DFT results

* GeP (germanium monophosphide) in R-3m, rhombohedral, freestanding sheet, 2 monolayers: HISS calculated lowest direct band-gap energy E_dir 2.747 eV; vs experimental value: bulk GeP (C2/m): band gap 0.9 eV
* MoZr2HfC4 in R3m, rhombohedral: PBEsol density of electronic states g(E) within roughly 0.4 eV on either side of the Fermi level 0.262 states/eV per atom
* Rh4YLa2Sb3 in P-4m2, tetragonal, neutral O at an interstitial site, 30-atom host supercell: r2SCAN maximum atomic displacement in the host lattice 0.135 Å
* D022 vanadium trialuminide in I4/mmm, tetragonal, Re substituting for vanadium, 1 in every 9 substituted: r²SCAN+SOC substitutional energy 0.64 eV